Calculated properties

PBEsol0 gives gamma-gallium monoselenide (-0.75% biaxial strain in the (0001) plane) a theoretical lowest direct bandgap of 2.283 eV. As measured, unstrained GaSe (R3m) has a band gap of 2.0 eV.

PBEsol gives hexagonal tin germanide SnGe (space group P63mc) (+2.4% uniaxial strain along [0001]) a density of electronic states g(E) within roughly 0.2 eV on either side of the Fermi level of 0.062 states/eV per atom.

LDA predicts that SnGe3 (space group P-4m2) (-1% biaxial strain in the (100) plane) has a lowest optical phonon frequency at Γ (imaginary shown as negative) of 62.60 cm⁻¹.

PET-OMat-S (machine-learned potential) predicts that tetragonal strontium zirconium niobium oxide Sr2ZrNbO6 (space group P4/mmm) (at 9 GPa) has a mean atomic volume of 13.4 Å^3/atom.

PET-OMat-S (machine-learned potential) gives tetragonal Cd2K4CS2 (space group P4/mmm) (at 0.5 GPa) a mean atomic volume of 27.4 Å^3/atom.

PBE+D3(BJ) predicts that Hf3S4Se2 (space group P-3m1) (+2.25% shear strain between [0001] and [1-100]) has a strain energy of 0.491 meV/atom and a shear stress σ_s of 0.320 GPa.

revPBE gives an isolated sheet of GeSnSe4 a theoretical band gap of 0.31 eV.

r²SCAN predicts that rhombohedral lithium magnesium chromium oxide Li2MgCr3O8 (space group R-3m) has a maximum spin magnetic moment on a single atom of 2.110 μ_B.

MACE-MPA-0 (machine-learned potential) predicts that trigonal scandium aluminum nitride Sc2AlN3 (space group P-3m1) (P-3m1 order with 17% unlike pairs) has an E_rel (reference: P-3m1 ordering, 33% unlike pairs) of 15.43 meV/atom.

HSE06 gives an isolated sheet of VZrSe2Te2 (+2.4% biaxial strain in its plane) a maximum spin magnetic moment on a single atom of 1.811 μ_B.

vdW-DF-C09 gives CaCdZnS3 (space group P3m1) (-1% biaxial strain in the (0001) plane) a strain energy of 1.202 meV/atom and a mean in-plane normal stress in the tension-positive convention of -0.779 GPa.

PBE gives tetragonal calcium aluminum zirconium oxide CaAl2ZrO6 (space group P4/mmm) a mean atomic volume of 10.1 Å^3/atom.

GFN1-xTB (tight binding) gives monoclinic Ti2W2S7Se (space group Cm) a lowest optical phonon frequency at Γ (imaginary shown as negative) of 14.63 cm⁻¹.

PET-OMAD-S+D3(BJ) (machine-learned potential) gives Bi3AlO6 (space group R3) (+3% biaxial strain in the (0001) plane) a strain energy of 15.04 meV/atom and a mean in-plane normal stress in the tension-positive convention of 6.457 GPa.

MACE-MPA-0 (machine-learned potential) gives cubic silver indium iron oxide AgInFe4O8 (space group F-43m) (remark: not the ground state) a bulk modulus K of 137 GPa.

PBE gives orthorhombic copper tin oxide CuSnO2 (space group Imma) (remark: not the ground state) a volumetric mass density of 4.673 g/cm³, a ⟨d_NN⟩ of 2.032 Å, an a-axis length of 5.414 Å, a lattice constant b of 5.486 Å, a lattice parameter c of 10.26 Å and an average distance from the Cu site to its 4 nearest neighbors of 1.955 Å.

HSE06+D3(BJ) gives trigonal Te (space group P3121) a theoretical lowest direct bandgap of 0.643 eV. When it is measured, the band gap is 0.33 eV (0 K).

LDA gives orthorhombic SbTaN2O (space group Fmmm) a m_h* (harmonic average over directions) of 0.131 m0.

PET-MAD-S 1.6 (machine-learned potential) predicts that MgZnSe2 (space group R3m) (remark: without LO-TO splitting) has a highest optical phonon frequency at Γ of 302 cm⁻¹.

MS2 predicts that a sheet of SnGeO2 has an electron affinity χ of 4.06 eV.

non-SCC DFTB (tight binding) gives α-quartz silicon(IV) oxide an elastic stiffness c44 of 46.61 GPa, a Poisson's ratio from the Hill-averaged bulk and shear moduli of 0.018, a speed of sound (longitudinal, polycrystalline) of 5.133 km/s, a transverse elastic wave velocity in the polycrystal of 3.597 km/s and a Debye temperature derived from elastic moduli of 503.7 K. In the lab, it shows a C44 of 58.65 GPa (quartz, single crystal), a Poisson's ratio of 0.08 (quartz), a longitudinal speed of sound of 5970 m/s (quartz, mean over crystal orientations), a transverse speed of sound of 3.94 km/s (α-quartz) and a Debye temperature of 570 K (quartz, 298 K, from elastic constants, from room-temperature elastic constants).

EAM (force field) gives Mg2PtPd (space group Fm-3m) a mean atomic volume of 17.8 Å^3/atom.

PBE+U predicts that hexagonal rubidium iron nickel fluoride Rb3FeNi2F9 (space group P63/mmc) has a maximum spin magnetic moment on a single atom of 3.770 μ_B.

PBE0 gives orthorhombic lead titanium tin oxide Pb2TiSnO6 (space group Amm2) (+4.5% shear strain between [001] and [010]) a theoretical band gap of 3.95 eV.